Computed values

Calculations on Sb4SeTe5 (space group R-3m) (-0.75% biaxial strain in the (001) plane) with PBE+D3(BJ) yield a lattice constant a of 4.201 Å, a cell length c of 59.55 Å, a volumetric mass density of 6.592 g/cm^3, an average distance from each atom to its closest neighbor of 3.004 Å, a min. Te–1NN distance of 2.988 Å and a longest center-to-vertex distance in the Te coordination polyhedron of 3.139 Å.
With GGA-PBEsol, we obtain for rhombohedral ScAl3O6 (space group R3) (under uniaxial strain of +1.2% in the [0001] direction) a lattice constant a of 4.906 Å, a cell length c of 13.38 Å, a volumetric mass density of 3.963 g/cm^3, an average distance from each atom to its closest neighbor of 1.889 Å, a min. Al–1NN distance of 1.863 Å and a longest center-to-vertex distance in the Al coordination polyhedron of 2.010 Å.
With GGA-PBE, we obtain for monoclinic Ba2YCu5S6 (space group C2/m) a lattice constant a of 13.87 Å, a b-axis length of 4.050 Å, a cell length c of 10.26 Å, a volumetric mass density of 5.037 g/cm^3, an average distance from each atom to its closest neighbor of 2.450 Å and an angle between the a and c axes of the conventional cell of 91.91 °.
Calculations on paraelectric LiNbO3 (space group R-3c) with GGA-PBEsol yield a lattice constant a of 5.177 Å, a cell length c of 13.64 Å, a volumetric mass density of 4.654 g/cm^3 and an average distance from each atom to its closest neighbor of 1.966 Å. Measurements on it find a = 5.138, c = 13.499 Å (diffraction). Measurements on LiNbO3 (R3c) find a density of 4.64 g/cm³ (298 K).
Calculations on MoVS4 (space group P-6m2) (-0.8% biaxial strain in the (0001) plane) with PBE+D3(BJ) yield a lattice constant a of 3.119 Å, a cell length c of 11.86 Å, a volumetric mass density of 4.573 g/cm^3, an average distance from each atom to its closest neighbor of 2.364 Å, a min. S–1NN distance of 2.335 Å and a longest center-to-vertex distance in the S coordination polyhedron of 2.392 Å.
With GGA-PBE, we obtain for monoclinic Zn2Hg2S2TeSe (space group Pm) (-0.5% equibiaxial strain in (001)) a lattice constant a of 6.873 Å, a b-axis length of 4.202 Å, a cell length c of 7.355 Å, a volumetric mass density of 6.274 g/cm^3, an average distance from each atom to its closest neighbor of 2.465 Å and a min. S–1NN distance of 2.341 Å.
Calculations on orthorhombic PtAgCuAl (space group Pmmm) with GGA-PBEsol yield a lattice constant a of 3.577 Å, a b-axis length of 3.871 Å, a cell length c of 4.088 Å, a volumetric mass density of 11.54 g/cm^3, an average distance from each atom to its closest neighbor of 2.635 Å and a min. Ag–1NN distance of 2.635 Å.
Calculations on trigonal In2GaSe2S2 (space group P3m1) (at 4 GPa) with r2SCAN+D3(BJ) yield a lattice constant a of 3.877 Å, a cell length c of 12.64 Å, a volumetric mass density of 5.263 g/cm^3, an average distance from each atom to its closest neighbor of 2.447 Å, a min. In–1NN distance of 2.490 Å and a longest center-to-vertex distance in the In coordination polyhedron of 2.744 Å.
Calculations on tetragonal Nb4N3 with DFT-LDA yield a lattice constant a of 4.321 Å, a cell length c of 8.510 Å, a volumetric mass density of 8.645 g/cm^3, an average distance from each atom to its closest neighbor of 2.135 Å, a min. N–1NN distance of 2.128 Å and a longest center-to-vertex distance in the N coordination polyhedron of 2.161 Å. When it is measured, a = 4.382, c = 8.632 Å (tetragonal ordered). When NbN0.75 (alloy, γ, I4/mmm) is measured, the density is 8.32 g/cm³ (pycnometric).
Calculations on thiospinel CuCo2S4 (at 10 GPa) with GGA-PBEsol yield a lattice constant a of 9.130 Å, a volumetric mass density of 5.406 g/cm^3, an average distance from each atom to its closest neighbor of 2.167 Å, a min. Co–1NN distance of 2.181 Å, a longest center-to-vertex distance in the Co coordination polyhedron of 2.181 Å and a volume strain εV of -6.236 %. In the lab, CuCo2S4 (carrollite, Fd-3m) at ambient pressure shows a density of 4.85 g/cm³ (mineral, given as specific gravity). In the lab, CuCo2S4 (spinel, Fd-3m) at ambient pressure shows a = 9.461 Å.
Calculations on 1T-PtTe2 with PBE+D3(BJ) yield a lattice constant a of 4.050 Å, a cell length c of 5.101 Å, a volumetric mass density of 10.32 g/cm^3, an average distance from each atom to its closest neighbor of 2.704 Å, a min. Te–1NN distance of 2.704 Å and a longest center-to-vertex distance in the Te coordination polyhedron of 2.704 Å. Experiment gives PtTe2 (P-3m1) a = 4.01, c = 5.201 Å (CdI2 type) and a density of 10.16 g/cm³ (moncheite).
With GGA-PBEsol, we obtain for tetragonal Bi2O2Se (space group I4/mmm) a lattice constant a of 3.874 Å, a cell length c of 12.15 Å, a volumetric mass density of 9.631 g/cm^3 and an average distance from each atom to its closest neighbor of 2.504 Å. Measurements on it find a = 3.88, c = 12.16 Å (tetragonal layered).
With GGA-PBEsol, we obtain for L12 TaCo3 (space group Pm-3m) a lattice constant a of 3.586 Å, a volumetric mass density of 12.89 g/cm^3 and an average distance from each atom to its closest neighbor of 2.535 Å. Measurements on TaCo3 (Pm-3m) find a = 3.647 Å (α, fcc) and a density of 12.25 g/cm³ (α, Cu3Au type, X-ray density, metastable phase, X-ray diffraction).
With GGA-PBEsol, we obtain for hexagonal Ba4Nb2O9 (space group P63/m) (+2.4% equibiaxial strain in (0001)) a lattice constant a of 6.198 Å, a cell length c of 16.07 Å, a volumetric mass density of 5.461 g/cm^3, an average distance from each atom to its closest neighbor of 2.155 Å, a min. O–1NN distance of 1.894 Å and a longest center-to-vertex distance in the O coordination polyhedron of 2.163 Å.
Calculations on orthorhombic NaGeVO4 (space group Pnma) with PBE+U yield a lattice constant a of 10.61 Å, a b-axis length of 6.124 Å and a cell length c of 5.160 Å.
With r²SCAN, we obtain for TiCrCSi (space group R3m) (-3% uniaxial strain along [0001]) a lattice constant a of 2.995 Å, a cell length c of 18.17 Å, a volumetric mass density of 4.939 g/cm^3, an average distance from each atom to its closest neighbor of 2.141 Å, a min. Si–1NN distance of 2.514 Å and a longest center-to-vertex distance in the Si coordination polyhedron of 2.995 Å.